DFT results

Task: estimate the TASK result for an iodine-on-astatine substitution (4-fold site) in CaCsAt3 in Cmcm (5.56% I).
Answer: calculated largest spacing between adjacent energy levels near the Fermi level 4.802 eV and calculated E_gap (HOMO-LUMO) 4.802 eV

Q: What does HSE06 give for C substituting for O (4-fold site) in post-perovskite MgGeO3 in Cmcm (1 in 30)?
A: The calculated largest spacing between adjacent energy levels near the Fermi level is 2.399 eV, the calculated E_gap (HOMO-LUMO) is 2.399 eV and the total spin moment ms of the cell is 2 μ_B.
Measurements on undoped MgGeO3 (Pbca) find an optical gap of 5.68 eV (polycrystal, 295 K, diffuse reflectance).

Task: estimate the vdW-DF3-opt2 result for ZnCdBeTe3 in P3m1.
Answer: calculated largest spacing between adjacent energy levels near the Fermi level 1.031 eV and calculated E_gap (HOMO-LUMO) 1.031 eV

Task: estimate the WC result for the neutral selenium vacancy (next to 4 Mg) in Zn3Mg2SSe4 in R3m (40-atom cell).
Answer: calculated largest spacing between adjacent energy levels near the Fermi level 1.217 eV and calculated E_gap (HOMO-LUMO) 1.217 eV

Q: What does PBEsol give for a bismuth-on-antimony substitution in CuLa2SbS5 in Ima2 (1 in 4) (remark: doubtful: it relaxed to a cell whose proportions differ from the given one's by over 8%)?
A: The calculated largest spacing between adjacent energy levels near the Fermi level is 1.317 eV and the calculated E_gap (HOMO-LUMO) is 1.317 eV.
As measured, undoped CuLa2SbS5 (Ima2) has a band gap of 2.06 eV.

Task: estimate the PBEsol result for a niobium-on-vanadium substitution in wolframite-type VInO4 in P2/c (1 in 4).
Answer: calculated largest spacing between adjacent energy levels near the Fermi level 1.931 eV and calculated E_gap (HOMO-LUMO) 1.931 eV

Q: What does LAK give for the neutral aluminum vacancy (site 3 of 3) in Al3Ga3PAs5 in Pm (24-atom cell)?
A: The calculated largest spacing between adjacent energy levels near the Fermi level is 1.606 eV and the calculated E_gap (HOMO-LUMO) is 0.000 eV.

Q: What does PBEsol give for Nb substituting for Si in β-Y2Si2O7 in C2/m (1 in 6)?
A: The calculated largest spacing between adjacent energy levels near the Fermi level is 3.997 eV and the calculated E_gap (HOMO-LUMO) is 0.389 eV.

Q: What does HISS give for a bromine-on-iodine substitution in a sheet of CaI2 (1 in 24)?
A: The calculated largest spacing between adjacent energy levels near the Fermi level is 5.567 eV and the calculated E_gap (HOMO-LUMO) is 5.567 eV.

Task: estimate the HSE06 result for a sheet of Sn2HfF8.
Answer: calculated largest spacing between adjacent energy levels near the Fermi level 5.863 eV and calculated E_gap (HOMO-LUMO) 5.863 eV

Task: estimate the HSE06 result for orthorhombic antiperovskite Sr3SiO.
Answer: calculated largest spacing between adjacent energy levels near the Fermi level 0.879 eV and calculated E_gap (HOMO-LUMO) 0.879 eV
As measured, Sr3SiO (Pnma) has a band gap of 0.84 eV (powder, diffuse reflectance).

Q: What does r2SCAN+D3(BJ)-ATM give for the neutral selenium vacancy (site 2 of 3) in Mo2WS3Se3 in P3m1 (36-atom cell)?
A: The calculated largest spacing between adjacent energy levels near the Fermi level is 0.334 eV and the calculated E_gap (HOMO-LUMO) is 0.334 eV.

Task: estimate the HSE06 result for a zinc-on-boron substitution in GaCrB2O6 in R-3 (1 in 8).
Answer: calculated largest spacing between adjacent energy levels near the Fermi level 3.672 eV, calculated E_gap (HOMO-LUMO) 0.444 eV, total spin moment ms of the cell 11 μ_B and highest spin moment of any atom 2.880 μ_B

Task: estimate the HSE06+D3(BJ) result for a neutral sulfur self-interstitial in ordered In0.25Ga0.75S in R3m (32-atom cell).
Answer: calculated largest spacing between adjacent energy levels near the Fermi level 1.866 eV and calculated E_gap (HOMO-LUMO) 1.866 eV

Task: estimate the PBEsol result for a copper-on-silver substitution in AlAgS2 in R-3m (14.3% Cu).
Answer: calculated largest spacing between adjacent energy levels near the Fermi level 1.543 eV and calculated E_gap (HOMO-LUMO) 1.543 eV
In experiments on undoped AlAgS2 (I-42d), the band gap is 3.13 eV (single crystal, room-temperature gap).

Q: What does HSE06 give for PdCs2TeO6 in P-3m1?
A: The calculated largest spacing between adjacent energy levels near the Fermi level is 3.703 eV and the calculated E_gap (HOMO-LUMO) is 3.703 eV.